Computed values

r2SCAN+rVV10 run on AgBI4 in I-4, #82 finished: calculated energy gap = 2.98 eV
HSE06 run on Ba7PbCl16 in Fm-3m, #225 finished: calculated energy gap = 5.89 eV
r2SCANh run on Cs2K2Nb4S11 in C2, #5 finished: calculated energy gap = 1.94 eV
HSE06 run on ordered In0.5Al0.5As in R3m, #160 finished: calculated energy gap = 1.26 eV
r2SCAN run on LaLuPd2Si6 in P4mm, #99 finished: calculated energy gap = 0.00 eV
HSE06 run on BaAg4Te3 in P4/mmm, #123 finished: calculated energy gap = 0.83 eV
r2SCAN+rVV10 run on Sr2TaN3 in Cmc21, #36 finished: calculated energy gap = 1.52 eV
HSE06 run on SrLaAlO4 in I4mm finished: calculated energy gap = 4.56 eV
r2SCAN run on Na9Ga25N25 in P3m1, #156 finished: calculated energy gap = 0.00 eV
DD-r2SCANH with spin-orbit coupling run on TlCuZrS3 in Cmcm, #63 finished: calculated energy gap = 1.52 eV
HSE06+D3 run on Cs2(NO2)Cl in Pmc21, #26 finished: calculated energy gap = 4.29 eV
HSE06 run on KMgHF2 in P4mm, #99 finished: calculated energy gap = 5.37 eV
HSE06 run on WSCl4 in I4, #79 finished: calculated energy gap = 2.89 eV
HSE06 run on CuSnTaS5 in P21/m, #11 finished: calculated energy gap = 1.01 eV
HSE06 run on YGaTeO6 in P312, #149 finished: calculated energy gap = 5.23 eV
HSE06 run on AgCuI2 in I-42d, #122 finished: calculated energy gap = 2.43 eV
r2SCAN run on Li2AlO2F in P63/mmc, #194 finished: calculated energy gap = 7.81 eV
HSE06 run on K2Cd3Br8 in R-3m, #166 finished: calculated energy gap = 4.19 eV
HSE06 run on Na3Sc(BO3)2 in P-3m1, #164 finished: calculated energy gap = 4.57 eV
HSE06 run on Rb2HfF6 in P-3m1, #164 finished: calculated energy gap = 9.54 eV
HSE06 run on Lu2ZnO2I4 in P-4m2 finished: calculated energy gap = 3.65 eV
HSE06 run on SrWO4 in P4/nbm, #125 finished: calculated energy gap = 5.46 eV
HSE06 run on Ba4GeTe2 in Cmcm, #63 finished: calculated energy gap = 0.54 eV
HSE06 run on Cs2NaAlP2 in Ibam, #72 finished: calculated energy gap = 2.29 eV
HSE06+D3 run on wurtz-stannite AgCd2GaSe4 in Pmn21 finished: calculated energy gap = 1.60 eV; vs observed: band gap = 1.7 eV (293 K, optical absorption edge)
HSE06 run on Tl2P2S6 in Immm, #71 finished: calculated energy gap = 2.63 eV
HSE06 run on RbCuO in I4/mmm, #139 finished: calculated energy gap = 2.76 eV
r2SCAN+rVV10 run on TaNbO4Cl2 in P21/m, #11, spin-unpolarized finished: calculated energy gap = 2.94 eV
r2SCAN run on SrGeF6 in R-3, #148 finished: calculated energy gap = 7.01 eV
r2SCAN run on BaF2 in P-62m, #189 finished: calculated energy gap = 7.09 eV; vs observed: BaF2 (Fm-3m): band gap = 10.59 eV
r2SCAN run on CsRbSnO3 in C2/c, #15 finished: calculated energy gap = 2.78 eV
GW (G0W0@r2SCAN) run on o-MgB12C2 finished: calculated energy gap = 3.18 eV